DFT results

Task: estimate the PBEsol result for AlSb (space group F-43m) (+1.5% biaxial strain in the (110) plane) (remark: doubtful).
Answer: relative permittivity εr (electronic contribution, averaged over directions) 12.29 and static refractive index n(0) averaged over directions 3.506
Experiment gives unstrained AlSb (F-43m) an electronic permittivity of 10.24 and a refractive index of 3.2 (298 K).

Task: estimate the LDA result for Ti₆Al₂O (space group Fm3̄m).
Answer: volume per atom 14.3 Å³ per atom

Q: What does EAM (force field) give for Ta₂FeCoNi₄ (space group Cmmm)?
A: The minimum optical phonon frequency ω_min at the Γ point (imaginary modes negative) is 90.96 cm^-1.

Task: estimate the SG4 result for CdHfN2 (space group I41/amd).
Answer: conduction-band effective mass 0.21 mₑ